{"formula": "Rb2AuCuSe2", "sg": "C2/m", "xc": "B1WC", "theoretical energy band gap [eV]": 2.47}
{"formula": "HfNb₃CN₃", "sg": "Pm3̄m", "xc": "r²SCAN+rVV10", "theoretical energy band gap [eV]": 0.00}
{"formula": "Ga3N2Sb", "sg": "Cm", "xc": "HSE06", "theoretical energy band gap [eV]": 0.00}
{"formula": "YZr₂N₃", "sg": "I4/mmm", "xc": "rev-vdW-DF2", "theoretical energy band gap [eV]": 0.00}
{"formula": "Sr3Ca3GeO8", "sg": "C2/m", "case": "+3% biaxial strain in the (001) plane", "xc": "HSE06", "theoretical energy band gap [eV]": 3.45}
{"formula": "GeAs₂Te₄", "sg": "R3̄m", "xc": "r²SCAN+rVV10", "theoretical energy band gap [eV]": 0.25}
{"formula": "NaAgCdSiS₂Se₂", "sg": "P1", "xc": "HSE06", "theoretical energy band gap [eV]": 2.18}
{"formula": "HfSnS₂Se₂", "sg": "Cm", "xc": "HSE06+D3(BJ)", "remark": "doubtful", "theoretical energy band gap [eV]": 0.59}
{"formula": "1T-SnSe₂", "sg": "P3̄m1", "case": "+1.5% biaxial strain in the (0001) plane", "xc": "PBEsol+D3(BJ)", "theoretical energy band gap [eV]": 0.45, "expt.": "unstrained SnSe2 (P-3m1): band gap 1.0 eV"}
{"formula": "SnGe7", "sg": "R3", "xc": "r²SCAN", "theoretical energy band gap [eV]": 0.00, "expt.": "SnGe7 (alloy, Fd-3m): band gap 0.44 eV (film, 295 K, micro-photoluminescence peak of the direct band-edge emission)"}
{"formula": "HfTa₂Pt₂S₁₀", "sg": "C2/m", "case": "+1.5% biaxial strain in the (100) plane", "xc": "HSE06+D3(BJ)", "theoretical energy band gap [eV]": 0.00}
{"formula": "In₃PAs₂", "sg": "Imm2", "xc": "HISS", "theoretical energy band gap [eV]": 1.00, "expt.": "In3PAs2 (alloy, F-43m): band gap 0.7 eV (0 K, transmission edge and photoluminescence)"}
{"formula": "LuZnPO", "sg": "R-3m", "xc": "AM05", "theoretical energy band gap [eV]": 0.97}
{"formula": "MgPSe₃", "sg": "R3̄", "xc": "HSE06+D3", "theoretical energy band gap [eV]": 3.07}
{"formula": "KSe", "sg": "Cmce", "xc": "PBEsol", "theoretical energy band gap [eV]": 1.47}
{"formula": "ordered Al₀.₅Ga₀.₅N", "sg": "Pmc2₁", "xc": "LC-ωPBE", "theoretical energy band gap [eV]": 9.84}
{"formula": "Mo₄Pt₃Cu", "sg": "Cmm2", "case": "on the lattice of Mo4Pt3Ag", "xc": "vdW-DF-cx", "theoretical energy band gap [eV]": 0.00}
{"formula": "ordered CdS₀.₅Te₀.₅", "sg": "Pmn2₁", "xc": "DD-PBE0", "theoretical energy band gap [eV]": 1.25}
{"formula": "Cs3NbO2S2", "sg": "Imm2", "xc": "PBE0-1/3", "theoretical energy band gap [eV]": 5.31}
{"formula": "B₂AsN", "sg": "P4̄m2", "xc": "B3PW91", "theoretical energy band gap [eV]": 1.23}
{"formula": "ε-Mn₄N", "case": "+1.5% uniaxial strain along [001], other dimensions held", "xc": "HSE06", "theoretical energy band gap [eV]": 0.00}
{"formula": "AsAt₃", "sg": "R3̄", "case": "at 1.5 GPa", "xc": "B1WC", "theoretical energy band gap [eV]": 2.18}
{"formula": "Heusler Co₂MnGa", "sg": "Fm3̄m", "xc": "LDA", "theoretical energy band gap [eV]": 0.00, "expt.": "band gap 0 eV (a metal, no gap)"}
{"formula": "Cs2Mg2SnTe4", "sg": "C2/m", "xc": "PBEsol", "theoretical energy band gap [eV]": 1.26}